Simulation summary

trigonal ordered GaTe0.5Se0.5 in P-3m1, no. 164; PBE0; calculated smallest direct gap: 1.812 eV; vs measured: GaTe0.5Se0.5 (alloy, monoclinic, C2/m): band gap = 1.8 eV (nanostructure, photoluminescence)
orthorhombic MnS in Cmc21, no. 36, uniaxial strain ∥ [001]: -1%; SevenNet-0 (machine-learned potential) (remark: doubtful); energy relative to the unstrained cell: 0.268 meV/atom; uniaxial stress, positive in tension: -0.369 GPa
trigonal ordered ZrS1.5Se0.5 in P3m1, no. 156; PET-OMat-S+D3(BJ) (machine-learned potential); lowest optical phonon at the zone centre (negative if imaginary): 33.70 cm⁻¹
trigonal KAlTe2 in P3m1, no. 156; SevenNet-0 (machine-learned potential) (remark: without LO-TO splitting); top optical phonon: 335 cm-1